Computed values

Crystal  Symmetry  Case  Method  Volume [Å³ per atom]  observed
Ni$_3$Pd$_4$  R$\bar{3}$m, No. 166  +3% biaxial strain in the (0001) plane  DFT (PBEsol)  13.5  -
SbB$_5$N$_6$  R32, No. 155  -  GFN1-xTB (tight binding)  10.2  -
ordered TiGe$_{0.5}$Si$_{1.5}$  C222, No. 21  +2.4% uniaxial strain along [001]  MACE-MPA-0 (machine-learned potential)  14.8  -
indium(III) arsenide  -  -  DFT (PBE)  29.9  volume = 27.79 Å³/atom (diffraction)
ordered ZnSe$_{0.4}$Te$_{0.6}$  R3m, No. 160  -  PET-MAD-S 1.6 (machine-learned potential)  26.2  -
B2 NaCl  Pm-3m  -  PET-OMat-S+D3(BJ) (machine-learned potential)  20.2  NaCl (Fm-3m): volume = 21.99 Å³/atom (293 K, diffraction)
Fe$_4$TiLaSi$_4$  C2/m, No. 12  +3% uniaxial strain along [010]  PET-OMat-S (machine-learned potential)  14.7  -
La3ScO4Cl4  I4mm  -  MACE-MPA-0 (machine-learned potential)  18.9  -
NbYSe$_2$Te$_2$  P$\bar{6}$m2, No. 187  at 4 GPa  r²SCAN+D3(BJ)  25.2  -
ordered HgS$_{0.5}$Te$_{0.5}$  R3m, No. 160  -  SevenNet-0 (machine-learned potential)  32.0  -
Ti$_3$SiGe$_4$  P3m1, No. 156  -  r2SCAN meta-GGA  24.4  -
La2VMoN4  P-6m2  +2% biaxial strain in the (0001) plane  DFT (PBE)  12.8  -
RuSTe  Cm, No. 8  -  DFT (PBEsol)  19.7  -
Th$_3$Si$_2$  P4/mbm, No. 127  -  DFT (PBEsol)  24.7  volume = 25.50 Å³/atom (diffraction)
zinc telluride  P6$_3$mc, No. 186  started as P63mc (form 2)  SevenNet-l3i5 (machine-learned potential)  29.6  ZnTe (F-43m): volume = 28.22 Å³/atom (diffraction)
Hf$_5$TaCN$_5$  P3m1, No. 156  -  r2SCAN meta-GGA  11.6  -
TaNb3N4  Pmm2  +1.5% biaxial strain in the (001) plane  PET-OMat-S (machine-learned potential)  11.3  -
ZnSn$_2$MgO$_4$  P4/nmm, No. 129  at 3 GPa  PBE+D3(BJ)  13.8  -
SrAg$_4$P$_2$  R$\bar{3}$m, No. 166  -  DFT-LDA  18.4  -
CdSr$_3$  Fm$\bar{3}$m, No. 225  -  DFT (PBE)  41.8  -
PtIr2Al6  Pmmm  -  DFT (PBEsol)  17.0  -
In$_6$PAs$_4$Sb  Pm, No. 6  -1% biaxial strain in the (001) plane  DFT (PBE)  29.7  -
In$_6$Fe$_6$Pr  Immm, No. 71  -  DFT (PBE)  17.8  -
NbTaC  P3m1, No. 156  -  DFT (PBEsol)  13.7  -